DFT results

LiGdCu₂Sb₂ [P-3m1, #164] by r2SCAN meta-GGA (remark: the magnetic order is undecided) => maximum local moment m_max 7.07 Bohr magnetons, μ_0M 0.69 T, modulus of the electron spin polarization P(E_F) 60 %, E(lowest non-FM order) − E(FM) 3 meV per magnetic atom
CuCr2Se4 [Fd-3m] by r2SCAN meta-GGA => maximum local moment m_max 2.86 Bohr magnetons, μ_0M 0.44 T, modulus of the electron spin polarization P(E_F) 52 %, E(lowest non-FM order) − E(FM) 38 meV per magnetic atom [observed: ordered moment = 2.3179 μB (spinel, for Cr, 298 K, B site), saturation moment per atom = 0.7243 μB (single crystal, saturation magnetization)]
Cs₂AgFeBr₆ [P-3m1, #164] by r²SCAN+rVV10 => maximum local moment m_max 3.93 Bohr magnetons, μ_0M 0.00 T, E(lowest non-FM order) − E(FM) -13 meV per magnetic atom
Mg2Ni4GeO8 [I4/mmm] by DFT (PBEsol) => maximum local moment m_max 1.30 Bohr magnetons, μ_0M 0.00 T, E(lowest non-FM order) − E(FM) -285 meV per magnetic atom
MnAs [Pnma] by DFT (PBE) => maximum local moment m_max 1.87 Bohr magnetons, μ_0M 0.74 T, modulus of the electron spin polarization P(E_F) 20 %, E(lowest non-FM order) − E(FM) 15 meV per magnetic atom [observed: MnAs (NiAs type, P63/mmc): ordered moment = 3.4 μB (for Mn); MnAs (P63/mmc): saturation magnetisation = 1.09 T (extrapolated to 0 K)]
LiNiAsO₄ [Imma, #74] by r²SCAN+U => maximum local moment m_max 1.70 Bohr magnetons, μ_0M 0.00 T, E(lowest non-FM order) − E(FM) -11 meV per magnetic atom
Mn₅B₂P [I4/mcm, #140] by DFT (PBE) => maximum local moment m_max 1.62 Bohr magnetons, μ_0M 1.21 T, modulus of the electron spin polarization P(E_F) 26 %, E(lowest non-FM order) − E(FM) 30 meV per magnetic atom [observed: saturation moment per atom = 0.6675 μB (polycrystal, 5 K, SQUID magnetometry)]
Ca₃Ni₅O₁₂ [R3, #146] by r2SCAN meta-GGA (remark: the magnetic order is undecided) => maximum local moment m_max 1.49 Bohr magnetons, μ_0M 0.11 T, E(lowest non-FM order) − E(FM) 0.0 meV per magnetic atom